Computed values

At the LDA level, GaAl₃N₄ in Cm, #8 (+2.4% biaxial strain parallel to (001)) shows a calculated band gap Eg of 3.26 eV. In experiments on Al0.75Ga0.25N (alloy, wurtzite, P63mc), the band gap is 5.25 eV (film, 300 K, deep-UV photoluminescence).
At the PBE level, CuIn₂ in Amm2, #38 shows a mean density of states in a window of roughly ±0.2 eV centred on EF of 0.397 states/eV per atom.
According to PBEsol+D3, β-Si₃N₄ (remark: doubtful: it includes the strain energy of another functional's geometry) has an energy per atom referenced to the P31c structure of -2.72 meV atom⁻¹.
According to SevenNet-l3i5 (machine-learned potential), AuAg₂CuIn in R3m, #160 has a formation energy from the elements of 0.05 eV/atom.
At the PET-OMat-S (machine-learned potential) level, CuAuZn2Ge2 in R3m shows a mean atomic volume of 17.8 Å³/atom.
According to PBE, BaCaMn₂O₆ in P4/mmm, #123 (remark: not the ground state) has a mean atomic volume of 11.5 Å³/atom.
According to PBE+U, Eu2Cu2Cd in P4/mbm has a maximum spin magnetic moment on a single atom of 6.760 Bohr magnetons.
According to vdW-DF-cx, VW₄GeSi₉ in I4mm, #107 has a mean density of states in a window of roughly ±0.4 eV centred on EF of 0.221 states/eV per atom.
According to MACE-MPA-0 (machine-learned potential), Ta₂O₅ in Pmmn, #59 (remark: doubtful) has a formation energy from the elements of -3.04 eV/atom. When Ta2O5 (β) is measured, the formation enthalpy is -489 kcal/mol, or -3.029 eV/atom (powder, 298.15 K, combustion bomb calorimetry).
According to MACE-MPA-0+D3(BJ) (machine-learned potential), Ba2BiTaO6 in P21/c has a formation energy from the elements of -2.67 eV/atom.
According to PBEsol, AlCu2InO4 in P-3m1 has a density of 5.875 g/cm³, a mean nearest-neighbor separation of 1.893 angstrom, a length of lattice vector a of 3.069 angstrom, a cell parameter along the c axis of 11.54 angstrom and a mean distance between the aluminum site and the 6 closest atoms of 1.988 angstrom.
At the LDA level, Na₅YSe₂S₂ in P2₁, #4 shows a hole effective mass mh* harmonically averaged over directions of 1.711 m_0.
At the PBEsol level, Ti₅CN₄ in R3̄m, #166 (-2% biaxial strain parallel to (0001)) shows a mean atomic volume of 9.2 Å³/atom.
According to r²SCAN, FeTaO₄ in P2₁/c, #14 (remark: not the ground state) has a formation energy from the elements of -2.48 eV/atom.
According to PBE, rock-salt TlBr in Fm-3m (+1.2% uniaxial strain along [001]) has a wavenumber of the lowest-lying optical phonon at the Brillouin zone centre (negative if imaginary) of 38.38 cm-1 and an orientationally averaged electronic relative permittivity εr,∞ of 4.554. Experiment gives unstrained TlBr (Pm-3m) an electronic permittivity of 5.4 (square of refractive index).
According to PBEsol, NbSi₂CGe₂ in P3m1, #156 has a mean atomic volume of 15.4 Å³/atom.